Calculated properties

formula; symmetry; functional; result; measured
C4H4Br4O4Pb3; Pbcn; r²SCAN+rVV10; "average Bader volume of Pb 23.5 Å^3; average Bader volume of H 5.8 Å^3; average Bader volume of C 6.8 Å^3; average Bader volume of O 15.3 Å^3; average Bader volume of Br 34.2 Å^3"; -
SrAg7Zn5; Imm2; r2SCAN meta-GGA; "color coordinate L* 91; a* coordinate in CIELAB color space 0.00; CIE b* 3; CIELAB chroma C* 3"; -
C6H26N4O10S2; P-1, triclinic; r²SCAN+rVV10; V/N 8.0 Å³/atom; volume 8.36 Å³/atom (150 K, diffraction)
C22H24N4O4Zn; P-1, triclinic; HSE06 hybrid DFT; "calculated direct gap E_g^dir 2.89 eV; calculated E_g (with SOC) 2.87 eV"; -
InErSrCl6; P-31c, trigonal; r²SCAN+rVV10; ΔE(VB1–VB2) 0.34 eV; -
C18H17ClN2O2; P-1, triclinic; r²SCAN+rVV10; "electron effective mass m_n* (density of states) 9.8 m_0; effective density of states at the conduction band edge at 300 K 7.7e+20 per cm³; ΔE to next CB 0.02 eV; valence-band hole effective mass 21 m_0; m_h* (DOS) 13 m_0; VB effective density of states at 300 K 1.1e+21 per cm³"; -
ScPdAs; P-62m; r2SCAN meta-GGA; formation energy -1.20 eV atom⁻¹; -
Nb8N; P42/mnm, tetragonal; r2SCAN meta-GGA; "n(Nb 4d) per atom summed over filled states 4.1; occupied Nb 4d band centre relative to E_F -1.72 eV; n(N 2p) per atom summed over filled states 4.0; occupied N 2p band centre relative to E_F -5.69 eV"; -
ZnCoTi3; P21/m, monoclinic; r2SCAN meta-GGA; "plasma energy ħω_p 2.21 eV; root-mean-square Fermi velocity 2.15 ×10⁵ m/s; ρ_0λ product 23.5 ×10⁻¹⁶ Ω m²; lowest plasma frequency ω_p 1.37 eV; maximum Drude plasma frequency 3.02 eV; best-axis ρλ 13.3 ×10⁻¹⁶ Ω m²"; -
La4NiSb; P21/m; r2SCAN meta-GGA; "n(Sb 5s) per atom summed over filled states 1.5; occupied Sb 5s band centre relative to E_F -9.35 eV; n(Sb 5p) per atom summed over filled states 3.7; occupied Sb 5p band centre relative to E_F -2.65 eV"; -
Ni2ScSbO6; R3; r²SCAN+U; "Pugh's ratio B/G 2.08; longitudinal acoustic velocity 7.35 km/s; shear-wave speed c_s 3.98 km/s; average sound speed v_avg 4.44 km/s; θ_Debye 597 K; glass limit of κ_lat 1.7 W/m-K"; -
W3Te2Se4; P-6m2, hexagonal; r²SCAN+rVV10 shifted to the HSE06 gap; "long-wavelength refractive index 3.56; high-frequency dielectric constant 12.7; refractive index n (λ = 589 nm) 4.11; optical birefringence (λ → ∞) 0.751; refractive-index anisotropy at 589 nm 0.988; optical absorption edge at 1 μm⁻¹ (direct transitions only) 1.64 eV"; -
Sn2Ni4Sc3; P-3m1, trigonal; r2SCAN meta-GGA; "bare Drude plasma energy 2.42 eV; minimum unscreened plasma energy over polarizations 2.14 eV; energy of the lowest plasmon mode 14.52 eV; solar absorptivity of the opaque material 49 %; visible light transmission (VLT) through a 10 nm film 31 %; hyperbolic window width 0.00 eV"; -
Ni2Sc3Si4; C2/m, monoclinic; r2SCAN meta-GGA; ρλ figure of merit along the worst transport axis 39.9 ×10⁻¹⁶ Ω m²; -
Y2CoRhB2N2; P-4m2; r2SCAN meta-GGA; "bare Drude plasma energy 3.01 eV; minimum unscreened plasma energy over polarizations 2.84 eV; energy of the lowest plasmon mode 12.95 eV; solar absorptivity of the opaque material 52 %; visible light transmission (VLT) through a 10 nm film 43 %; hyperbolic window width 0.00 eV"; -
Li2PuF6; P-31m; r²SCAN+U; "V_zz(Li) -0.023 ×10²¹ V/m²; asymmetry parameter η of the Li EFG tensor 0.00; abs(C_Q) for Li 0.022 MHz; highest zero-field quadrupole resonance frequency of the Li nuclei 0.011 MHz; V_zz(F) 4.52 ×10²¹ V/m²; asymmetry parameter η of the F EFG tensor 0.16"; -